Simulation summary

Formula & Space group & Case & Method & Remark & Result & experiment \\
\hline
cubic Y-Sc-Al compound YSc3Al4 & Im-3m & - & MN15-L & - & density of states within about 0.4 eV of the Fermi level 0.384 states/eV per atom & - \\
hexagonal Hf-Pd-Zn compound Hf3Pd3Zn2 & P6_3/mcm & Ni substitutional on Zn (Ni_{Zn}), site fraction 1/8 & PET-OMat-S (machine-learned potential) & - & substitution energy 0.42 eV & - \\
hexagonal SrHOI (11-20) surface & P6_3mc & t_film = 4.2 Å & r2SCAN+D4 & - & computed smallest direct gap 4.635 eV & - \\
orthorhombic La-Pt-Au-Zn compound La2PtAuZn4 & Amm2 & Ni substitutional on Pt (Ni_{Pt}), site fraction 1/4 & MS-PBEl & - & density of states within about 0.4 eV of the Fermi level 0.546 states/eV per atom & - \\
monoclinic InAl4As2Sb3 (010) surface & Cm & t_film = 4.3 Å & rMS-RPBEl & doubtful: it includes the strain energy of another functional's geometry & surface energy 0.41 J/m² & - \\
tetragonal Cs4TeHI (100) surface & I4mm & t_film = 14.1 Å & WC & - & ionization energy 2.23 eV & - \\
monoclinic HfPt4S4Se6 & C2/m & neutral vacancy on the Se sublattice (V_{Se}) (site 3 of 3), periodic cell with 30 atoms & rVV10 & - & density of states within about 0.4 eV of the Fermi level 0.257 states/eV per atom & - \\
β-SeO2 & Pmc21 & Fe substituting for Se (site 1 of 2), 6.25% Fe & LDA+U & - & net spin moment of the cell 4 μB; largest spin moment on one atom 3.306 μB & - \\
tetragonal Sc2SbTe (110) surface & P4/mmm & t_film = 5.8 Å & HSE & - & computed band gap 0.00 eV & - \\
Al5AsSb4 & Imm2 & neutral O interstitial, 50-atom cell & r2SCAN+D3(BJ)-ATM & - & computed widest gap near the Fermi level 1.101 eV; computed gap between filled and empty levels 0.000 eV & - \\
monoclinic Sn5GeSe6 (010) surface & C2/m & t_film = 18.7 Å & BEEF-vdW & - & work function 4.37 eV & - \\
tetragonal Rh-Pd compound RhPd8 & I4/mmm & - & HSEsol & - & density of states within about 0.2 eV of the Fermi level 1.286 states/eV per atom & - \\
SiGe7 & Cm & - & GFN1-xTB (tight binding) & - & volume 24.0 Å³ per atom & - \\
tetragonal Nb-Mo-Sn compound NbMoSn4 & I4/mcm & - & GGA-PBEsol & - & elastic constant C33 239.8 GPa; elastic constant C44 62.50 GPa; Poisson's ratio (Hill average) 0.259 & - \\
rock-salt PbTe & - & W substitutional on Pb (W_{Pb}), site fraction 1/16 & r2SCAN+rVV10 & - & substitution energy 4.15 eV & - \\
Cs3PtH5 & P4/mbm & K substituting for Cs (14-fold site), 1 in 12 & DD-r2SCANH & - & computed widest gap near the Fermi level 4.265 eV; computed gap between filled and empty levels 4.265 eV & - \\
tetragonal Sr-Ca-Ag compound Sr2CaAg2 & P4/mbm & - & vdW-DF-cx & - & density of states within about 0.4 eV of the Fermi level 0.629 states/eV per atom & - \\
tetragonal Ca-Hf-Pt-Ga compound Ca2HfPt4Ga3 & P-4m2 & neutral antisite Hf on the Pt sublattice (Hf_{Pt}) (site 1 of 3), periodic cell with 30 atoms & r²SCAN & - & density of states within about 0.4 eV of the Fermi level 0.523 states/eV per atom & - \\
monoclinic Sc5SiSeS3 & Cm & - & PET-MAD-S 1.6 (machine-learned potential) & - & bulk modulus 87 GPa & - \\
tetragonal Sc-Al compound Sc5Al3 & P4/mmm & - & GGA-PBEsol & without LO-TO splitting & highest zone-center phonon 289 cm⁻¹ & - \\
orthorhombic zinc titanium oxide ZnTiO3 & Cmc2_1 & - & HSE & - & formation energy -2.48 eV per atom & ZnTiO3 (R-3): formation enthalpy -309.1 kcal/mol (298 K) \\
orthorhombic BaAg2GeS4 (100) surface & I222 & t_film = 10.0 Å & HSE & doubtful: a label or description may not fit the structure that was computed & surface energy 0.29 J/m² & - \\
ScHfP2 & R-3m & (10-10) surface, 10.6 Å film & vdW-DF2 & - & computed band gap 0.00 eV & - \\
trigonal strontium rhodium oxide SrRh2O6 (11-20) surface & P-31m & t_film = 5.2 Å & HSE & - & computed band gap 2.00 eV & - \\
monoclinic TiMo3STe7 & Pm & Br substitutional on Te (Br_{Te}) (site 1 of 7), site fraction 1/14 & HSE & doubtful: it includes the strain energy of another functional's geometry & substitution energy 0.35 eV & - \\
tetragonal cadmium zinc mercury telluride CdZn2HgTe4 & I-4 & - & HSE & - & formation energy -0.52 eV per atom & - \\
orthorhombic Ca3SiO & Imma & P substitutional on Si (P_{Si}), site fraction 1/8 & r²SCAN & - & computed widest gap near the Fermi level 0.402 eV; computed gap between filled and empty levels 0.000 eV & undoped Ca3SiO (Imma): band gap 0.87 eV (powder, diffuse reflectance) \\
calcium lead bromide CaPb2Br6 & - & Te substitutional on Br (Te_{Br}) (next to 3 Pb) in a sheet, site fraction 1/18 & HISS & - & computed widest gap near the Fermi level 2.245 eV; computed gap between filled and empty levels 1.398 eV; net spin moment of the cell 1 μB; largest spin moment on one atom 0.599 μB & - \\
orthorhombic niobium tungsten vanadium sulfide Nb2WVS8 & Pmm2 & - & HLE17 & doubtful: a missing or small moment may come from starting with too little spin, or none & density of states within about 0.4 eV of the Fermi level 0.630 states/eV per atom & - \\
tetragonal In-Sn compound InSn (110) surface & I4_1/amd & t_film = 5.1 Å & r²SCAN & - & work function 4.23 eV & - \\
tetragonal Ca-Mg-Y compound Ca2Mg5Y & I4/mmm & - & HSE & doubtful: it includes the strain energy of another functional's geometry & formation energy -0.06 eV per atom & - \\
tetragonal rhodium silver selenide Rh2AgSe4 & I4_1/amd & Cl substitutional on Se (Cl_{Se}), site fraction 1/16 & HSE & - & density of states within about 0.4 eV of the Fermi level 0.341 states/eV per atom & - \\